Simulation summary

* rock-salt titanium(III) nitride in Fm-3m, +1% biaxial strain parallel to (111): MEAM (force field) energy relative to the unstrained cell 3.594 meV/atom, mean in-plane stress, positive in tension 5.918 GPa
* GeZn2 in Fm-3m, lattice fixed to that of Zn2Si: r2SCAN meta-GGA density of states within about 0.2 eV of the Fermi level 0.168 states/eV per atom, mean Fermi velocity 10.36 10⁵ m/s
* BGa2P3 in P3m1, under uniaxial strain of +1.2% in the [0001] direction: r2SCAN meta-GGA mean transverse strain -0.219 %
* BeInAlTe4 in I-4: r2SCAN meta-GGA elastic Debye temperature 216.0 K
* HfNSc in P-6m2: RPA@r2SCAN energy of formation -1.26 eV per atom
* Br6Cs2Mo in Fm-3m: r2SCAN meta-GGA volume 35.1 Å³ per atom
* Al3NbNi2 in P4/mmm: r2SCAN meta-GGA volume 13.3 Å³ per atom
* AsHg3P3Sb2 in P31m: HSE06+D3(BJ) (remark: doubtful: it relaxed to a cell whose proportions differ from the given one's by over 8%) energy of formation 0.15 eV per atom
* SSe3Te4W4 in Cm: SCAN hole mass (harmonic mean over directions) 1.257 m_e
* Hf2Se4TaTe2 in P3m1, under uniaxial strain of +0.5% in the [1-100] direction: HSE06+D3(BJ) density of states within about 0.2 eV of the Fermi level 0.301 states/eV per atom, energy relative to the unstrained cell 0.152 meV/atom, uniaxial stress, positive in tension 0.500 GPa
* Nb2S5 in C2/m: DFT (PBEsol) elastic Debye temperature 230.8 K
* GaRu2Y2 in Immm: r2SCAN meta-GGA density of states within about 0.2 eV of the Fermi level 0.714 states/eV per atom
* GeIn2Ni3 in P6/mmm, -0.8% biaxial strain parallel to (11-20): DFT (PBEsol) density of states within about 0.2 eV of the Fermi level 0.562 states/eV per atom, energy relative to the unstrained cell 1.314 meV/atom, mean in-plane stress, positive in tension -1.627 GPa
* In2AgZn in P4mm: PET-MAD-S 1.6 (machine-learned potential) lowest optical phonon at the zone centre (negative if imaginary) 24.03 cm⁻¹
* Br6HfLi2 in P-31m: r2SCAN+D3(BJ) mean electron mass 2.40 electron masses
* Ba3SSe2 in Immm: r2SCAN-L energy of formation -2.31 eV per atom
* BiInO2 in R-3m: optB86b-vdW density of states within about 0.2 eV of the Fermi level 0.147 states/eV per atom
* caesium hexafluorocobaltate(IV) (Cs2CoF6) in Fm-3m: r2SCAN meta-GGA (remark: doubtful: the run may have ended in a false, metastable or unconverged electronic or spin state) net moment 0.56 μB per atom
* Cu3InO2 in R-3m, pressure: 5 GPa: HSE12s+SOC density of states within about 0.2 eV of the Fermi level 0.061 states/eV per atom
* CoMoNb2 in P4/mmm, +3.6% strain along the [001] axis, no transverse cell relaxation: PBEsol+DMFT largest lasting moment of a d shell in the paramagnet 0.735 μB, largest instantaneous moment of a d shell 1.744 μB, mass enhancement of the quasiparticles 1.733
* hcp indium metal: TM volume 25.1 Å³ per atom [lab value: In (I4/mmm): volume 25.49 Å³/atom (diffraction)]
* Ti2NiAu in P4mm: MACE-MPA-0 (machine-learned potential) elastic constant C44 85.17 GPa, Poisson's ratio (Hill average) 0.314, longitudinal speed of sound in a polycrystal 4.897 km/s, transverse speed of sound in a polycrystal 2.553 km/s, elastic Debye temperature 342.8 K
* Mg2Pd3Sn in P-3m1: PET-OMAD-S (machine-learned potential) lowest optical phonon at the zone centre (negative if imaginary) 81.04 cm⁻¹
* BCu2LaZn2 in P4/mmm: HSE12s density of states within about 0.2 eV of the Fermi level 0.528 states/eV per atom
* HfLi2 in P6/mmm: PET-MAD-S 1.6 (machine-learned potential) shear modulus (Hill average) 25.26 GPa, Young's modulus (Hill average) 65.01 GPa, elastic constant C11 74.11 GPa, elastic constant C12 38.03 GPa, elastic constant C13 28.83 GPa, elastic constant C33 124.4 GPa
* GeO4Ti in Cmmm, under uniaxial strain of +1.5% in the [001] direction: rMS-RPBEl volume 10.2 Å³ per atom
* InAlN2 in R3m: DFT (PBEsol) volume 12.9 Å³ per atom
* AlAs2Ga2P in I-4m2, under uniaxial strain of +2% in the [100] direction: GFN1-xTB (tight binding) energy relative to the unstrained cell 2.291 meV/atom, uniaxial stress, positive in tension 1.594 GPa
* Ag2GeS3 in Cc, -1% biaxial strain parallel to (010): PET-OMAD-S (machine-learned potential) energy relative to the unstrained cell 1.197 meV/atom, mean in-plane stress, positive in tension -0.871 GPa
* Ca3Se8Sr in P2: r2SCAN meta-GGA (remark: doubtful) mean electron mass 0.17 electron masses
* Ti4PtLi in P4/mmm: r2SCAN meta-GGA lattice constant a 3.057 Å, lattice constant c 10.75 Å, density 6.502 g/cm³, mean distance to the nearest neighbour 2.773 Å, shortest distance from Ti to its first shell of neighbours 2.718 Å, longest distance from Ti to its first shell of neighbours 3.384 Å
* Sc2AlGa in Amm2: DFT-LDA (remark: doubtful: it includes the strain energy of another functional's geometry) energy of mixing from ScGa and ScAl in the Cmcm structure 8.466 meV/atom